We ran DFT-r2SCAN on BiIn2Au3 [No. 63] and found that its imaginary part of the interband dielectric function at 3 eV is 8.2 and its imaginary part of the interband dielectric function at 5 eV is 4.2. When NbK2I8 [No. 12] is calculated with r2SCAN+rVV10, the volume is 46.8 A^3/atom. When Nb2Ti4C3S3 [No. 15] is calculated with DFT-r2SCAN (remark: metallic, and in good metals electrons carry most of the heat), the Pugh's ratio B/G is 1.43, the P-wave velocity VP is 8.26 km/s, the speed of sound (transverse waves) is 4.97 km/s, the mean sound velocity vm is 5.50 km/s, the Debye characteristic temperature is 698 K and the minimum lattice thermal conductivity is 1.8 W/mK. We ran DFT-r2SCAN on Ni6MoMg [No. 123] and found that its Mg-site Vzz is 0.15 ×10²¹ V/m², its quadrupole asymmetry parameter for magnesium is 0.00, its magnitude of the Mg quadrupole coupling constant is 0.715 MHz, its highest Mg NQR frequency is 0.215 MHz, its Mo-site Vzz is 2.04 ×10²¹ V/m² and its quadrupole asymmetry parameter for molybdenum is 0.00. We ran DFT-r2SCAN on calcite calcium carbonate [No. 167] and found that its volume is 12.3 A^3/atom. When CaCO3 (R-3c) is measured, the volume is 12.22 Å³/atom (diffraction). We ran r2SCAN+rVV10 on Bi2Sr4O [No. 139] and found that its Pugh's ratio B/G is 1.47, its P-wave velocity VP is 3.72 km/s, its speed of sound (transverse waves) is 2.22 km/s, its mean sound velocity vm is 2.46 km/s, its Debye characteristic temperature is 233 K and its minimum lattice thermal conductivity is 0.46 W/mK. When Ba2Mn2As2O [C2/m] is calculated with DFT-r2SCAN, the number of electrons in occupied 4p states per As atom is 4.6, the occupied As 4p band center relative to the valence band maximum is -2.12 eV, the number of electrons in occupied 2p states per O atom is 5.2 and the occupied O 2p band center relative to the valence band maximum is -4.21 eV. When Y2BiFeO7 [Imma] is calculated with r2SCAN+U, the absolute local spin moment on Fe including SOC is 3.98 Bohr magnetons. When NH4V3O7 [No. 2] is calculated with r2SCAN+U+rVV10, the spin splitting between the valence band edges is 2.07 eV and the onset of opposite-spin states above the bottom of the conduction band is 0.26 eV. When Pb5Ga3F19 [I4cm] is calculated with r2SCAN shifted to the HSE06 gap with spin–orbit coupling, the n⊥c (λ = 589 nm) is 1.73 and the nc(589 nm) is 1.71. When Cu3O2F2 [No. 14] is calculated with r2SCAN+U, the ⟨q_Bader⟩(Cu) is 1.26 e, the ⟨q_Bader⟩(O) is -1.13 e and the ⟨q_Bader⟩(F) is -0.76 e. We ran DFT-r2SCAN on RuLa5Ge2 [No. 55] and found that its imaginary part of the interband dielectric function at 3 eV is 16 and its imaginary part of the interband dielectric function at 5 eV is 10. We ran DFT-HSE06 on Mo3O16P3 [No. 2] and found that its calculated band gap Eg is 1.11 eV. When NiFe3 [No. 139] is calculated with DFT-r2SCAN, the enthalpy of formation is 0.01 eV per atom. We ran r2SCAN+rVV10 on BiY3P2 [No. 164] and found that its DOS at EF with SOC is 0.25 per eV per atom. We ran DFT-r2SCAN on Sc3CaSe4 [No. 123] and found that its real part of the relative permittivity at 633 nm is -1.6 and its imaginary part of the dielectric constant at a wavelength of 633 nm is 1.7.